LaSeF [R3̄m]; DFT-r2SCAN; average volume per atom: 25 Å³ per atom
SrCuSeF [P4/nmm], +1% uniaxial strain along [110]; PET-OMAD-S (machine-learned potential); average volume per atom: 18 Å³ per atom; vs observed: unstrained SrCuSeF (P4/nmm): volume = 18.25 Å³/atom (diffraction)
Zn₆S₅O [Pm]; DFT-r2SCAN; average volume per atom: 18 Å³ per atom
Pd3S2 [R32]; DFT (LDA); average volume per atom: 16 Å³ per atom
TiZn2Si [P4/mmm], +2% biaxial strain in the (001) plane; HSEsol; average volume per atom: 14 Å³ per atom
Gd₃Rb₂TlS₆ [C2/m]; DFT-HSE06; average volume per atom: 28 Å³ per atom
Ta₂BP [P6₃/mmc]; DFT-HSE06; average volume per atom: 14 Å³ per atom
RbNCO [R3m]; MACE-MPA-0 (machine-learned potential); average volume per atom: 23 Å³ per atom
InGaSe2I2 [Cm]; rVV10; average volume per atom: 34 Å³ per atom
Sc3InN4 [I4/mmm], +1% uniaxial strain along [001]; DFT-r2SCAN; average volume per atom: 12 Å³ per atom
CoCN₂ [P6₃/mmc], -1% biaxial strain in the (0001) plane; PET-OMAD-S (machine-learned potential); average volume per atom: 8 Å³ per atom
PtAuAg2 [R3m]; DFT-PBEsol; average volume per atom: 16 Å³ per atom
NaCu2PSe4 [I-42m]; DFT-HSE06; average volume per atom: 23 Å³ per atom
LaAu₂ZnSi₂ [P3̄m1]; DFT-PBEsol; average volume per atom: 19 Å³ per atom
BaSr5Ga6 [Cm]; DFT-r2SCAN; average volume per atom: 35 Å³ per atom
AgCu₂I₄ [I4̄]; GFN1-xTB (tight binding); average volume per atom: 33 Å³ per atom
La₃O₄I [P4/mmm]; DFT-r2SCAN; average volume per atom: 21 Å³ per atom
LaCoO3 [Imma]; DFT-HSE06; average volume per atom: 11 Å³ per atom; vs observed: LaCoO3 (Pm-3m): volume = 11.15 Å³/atom (diffraction)
LaAuZnAl2 [I-4m2]; PET-MAD-S 1.6 (machine-learned potential); average volume per atom: 20 Å³ per atom
ScBC [P6₃/mmc]; DFT-PBEsol; average volume per atom: 9 Å³ per atom
ScNaTe₂ [P4̄2₁m]; MS-B86bl; average volume per atom: 30 Å³ per atom
Ti3W5 [Im-3m]; EAM (force field); average volume per atom: 16 Å³ per atom
In₂Ga₃SbAs₄ [R3m]; DFT-r2SCAN; average volume per atom: 26 Å³ per atom
ScInCaSe₃ [Cmcm]; r2SCAN0; average volume per atom: 27 Å³ per atom
NaAg3ZrSe4 [P-43m]; DFT-r2SCAN; average volume per atom: 28 Å³ per atom
Cu₂InBTe₂Se₂ [P1]; DFT (LDA); average volume per atom: 22 Å³ per atom
V₃Ru [Immm]; PET-MAD-S 1.6 (machine-learned potential); average volume per atom: 13 Å³ per atom
GaAl₂P₃ [P3m1], -2.4% biaxial strain in the (0001) plane; PET-MAD-S 1.6+D3(BJ) (machine-learned potential); average volume per atom: 19 Å³ per atom
IrAgCu₃ [Cm]; PET-OMAD-S (machine-learned potential); average volume per atom: 13 Å³ per atom
NbWRu₆Si₄ [I4/mmm], at 2 GPa; HISS; average volume per atom: 13 Å³ per atom
Hf₂NbSe₂Te₄ [P3m1]; r2SCAN+D3(BJ); average volume per atom: 27 Å³ per atom
TiMnSb [P4/nmm]; SevenNet-l3i5 (machine-learned potential); average volume per atom: 18 Å³ per atom